{"formula": "TiAl2SrO6", "sg": "R32, rhombohedral", "xc": "PW91", "electron effective mass [electron masses]": 1.39}
{"formula": "CuPt-ordered In0.5Ga0.5Sb", "xc": "CHGNet 0.3.0 (machine-learned potential)", "volume [Å³ per atom]": 33.1}
{"formula": "ordered In0.8Ga0.2As", "sg": "R3m, rhombohedral", "case": "4 GPa", "xc": "GGA-PBEsol", "volume [Å³ per atom]": 25.5}
{"formula": "VN", "sg": "Fm-3m, cubic", "case": "9 GPa", "xc": "GGA-PBE", "calculated band gap [eV]": 0.00, "experiment": "VN (NaCl type, Fm-3m) at ambient pressure: band gap 0 eV (a metal, no gap)"}
{"formula": "Ga4TeSeS2", "sg": "P3m1, trigonal", "xc": "PBE+D3(BJ)", "elastic constant C44 [GPa]": 11.76}
{"formula": "LuInAl2O6", "sg": "Cm", "xc": "MACE-MPA-0+D3(BJ) (machine-learned potential)", "remark": "without LO-TO splitting", "highest zone-center phonon [cm⁻¹]": 772}
{"formula": "Hg2Pt", "sg": "Fm-3m, cubic", "xc": "r²SCAN", "density of states within about 0.2 eV of the Fermi level [states/eV per atom]": 0.318, "mean Fermi velocity [10⁵ m/s]": 11.20}
{"formula": "InCsSeTe", "sg": "Fmmm, orthorhombic", "xc": "HSE06@PBE", "calculated band gap [eV]": 2.17}
{"formula": "ordered Ga1.5Al0.5O3", "sg": "Cm, monoclinic", "case": "uniaxial strain ∥ [010]: +0.8%", "xc": "PET-MAD-S 1.6+D3(BJ) (machine-learned potential)", "energy relative to the unstrained cell [meV/atom]": 0.589, "uniaxial stress, positive in tension [GPa]": 2.326}
{"formula": "MoTiZr2Si8", "sg": "P2, monoclinic", "xc": "GGA-PBEsol", "density [g/cm³]": 5.137, "mean distance to the nearest neighbour [Å]": 2.541, "lattice constant a [Å]": 4.853, "lattice constant b [Å]": 8.695, "lattice constant c [Å]": 4.854, "β of the conventional cell [°]": 119.6}
{"formula": "Hg2SrCd", "sg": "Fm-3m, cubic", "xc": "PET-OMAD-S (machine-learned potential)", "remark": "without LO-TO splitting", "highest zone-center phonon [cm⁻¹]": 127}
{"formula": "TaSe2", "case": "sheet, +3% uniaxial strain along a shortest lattice vector", "xc": "r²SCAN", "density of states within about 0.2 eV of the Fermi level [states/eV per atom]": 0.753}
{"formula": "Nb2C", "sg": "P-3m1", "case": "-1% biaxial strain in the (0001) plane", "xc": "MACE-MPA-0 (machine-learned potential)", "energy relative to the unstrained cell [meV/atom]": 4.010, "mean in-plane stress, positive in tension [GPa]": -4.663}
{"formula": "Sr2CaMoO6", "sg": "I4/m", "xc": "PET-OMAD-S (machine-learned potential)", "volume [Å³ per atom]": 13.5, "experiment": "Sr2CaMoO6 (P21/c): volume 13.79 Å³/atom (diffraction)"}
{"formula": "α-GaN", "case": "-2% (0001) biaxial strain", "xc": "GGA-PBE", "remark": "without LO-TO splitting", "highest zone-center phonon [cm⁻¹]": 674, "experiment": "unstrained GaN (P63mc): highest zone-centre phonon 692 cm⁻¹ (300 K, inelastic x-ray scattering)"}
{"formula": "rock-salt HfC", "sg": "Fm-3m, cubic", "xc": "revPBE", "volume [Å³ per atom]": 12.7}
{"formula": "BaMn2As2", "sg": "I4/mmm", "xc": "GGA-PBEsol", "density [g/cm³]": 6.299, "mean distance to the nearest neighbour [Å]": 2.636, "lattice constant a [Å]": 4.010, "lattice constant c [Å]": 13.02, "mean distance from the As site to its 4 nearest neighbours [Å]": 2.449, "experiment": "a = 4.169, c = 13.473 Å (tetragonal ThCr2Si2-type, single crystal, 293 K, single-crystal x-ray diffraction)"}
{"formula": "GaSe", "case": "two-dimensional crystal, with the lattice vectors of GaTe", "xc": "rSCAN", "electron affinity [eV]": 5.19}
{"formula": "NbCrCSi", "sg": "R3m, rhombohedral", "xc": "GGA-PBEsol", "magnetic moment [μB per atom]": 0.10}
{"formula": "Pd3Co11", "sg": "P3m1, trigonal", "case": "+1.2% (0001) biaxial strain", "xc": "GGA-PBEsol", "strain normal to the (0001) plane [%]": -0.759}
{"formula": "Be2HgZn3S6", "sg": "P3m1", "xc": "MACE-MPA-0+D3(BJ) (machine-learned potential)", "remark": "without LO-TO splitting", "highest zone-center phonon [cm⁻¹]": 571}
{"formula": "Ba2PCl", "sg": "R-3m, rhombohedral", "xc": "WC", "calculated smallest direct gap [eV]": 1.038}
{"formula": "ZnPbTe2", "sg": "P3m1, trigonal", "xc": "GGA-PBEsol", "formation energy [eV per atom]": -0.24}
{"formula": "BaAl4", "sg": "I4/mmm", "case": "-1.5% uniaxial strain along [001]", "xc": "r²SCAN", "volume [Å³ per atom]": 23.4}
{"formula": "SnO2", "sg": "P6222", "case": "at 4 GPa", "xc": "rigid-ion Morse (force field)", "volume [Å³ per atom]": 22.8, "experiment": "SnO2 (P42/mnm) at ambient pressure: volume 11.92 Å³/atom (diffraction)"}
{"formula": "rock-salt ZrC", "sg": "Fm-3m", "xc": "GGA-PBEsol", "density of states within about 0.2 eV of the Fermi level [states/eV per atom]": 0.154, "mean Fermi velocity [10⁵ m/s]": 5.583, "shear modulus (Hill average) [GPa]": 171.0, "Young's modulus (Hill average) [GPa]": 413.4, "elastic constant C11 [GPa]": 499.2, "elastic constant C12 [GPa]": 105.2, "experiment": "shear modulus 172 GPa (single crystal, 298 K, carbon-deficient, C/Zr 0.94-0.89), Young's modulus 410 GPa (cubic), C11 472 GPa (single crystal, 298 K, carbon-deficient, ZrC0.89 to ZrC0.94), C12 98.7 GPa (cubic, single crystal, 298 K)"}
{"formula": "ordered Ga0.5Al0.5N", "sg": "P3m1, trigonal", "case": "+1.5% (0001) biaxial strain", "xc": "PBE+D3(BJ)", "calculated band gap [eV]": 2.73}
{"formula": "NbWTa2P4", "sg": "P3m1, trigonal", "xc": "SevenNet-l3i5 (machine-learned potential)", "bulk modulus [GPa]": 229}
{"formula": "BaMg2Bi2", "sg": "P-3m1", "case": "on the lattice of SrMg2Bi2", "xc": "GGA-PBEsol", "mean distance to the nearest neighbour [Å]": 3.005, "mean distance from the Ba site to its 6 nearest neighbours [Å]": 3.436}
{"formula": "ordered Ba0.75Sr0.25O", "sg": "Pm-3m, cubic", "xc": "HSE06", "calculated band gap [eV]": 3.51}
{"formula": "GaSBr", "case": "two-dimensional crystal, with the lattice vectors of CrSBr", "xc": "GGA-PBE", "calculated smallest direct gap [eV]": 1.220}
{"formula": "Ag3Cu3Sn2", "sg": "Pmm2", "case": "-1% biaxial strain in the (100) plane", "xc": "GGA-PBEsol", "longest distance from Sn to its first shell of neighbours [Å]": 2.964, "strain normal to the (100) plane [%]": 1.137}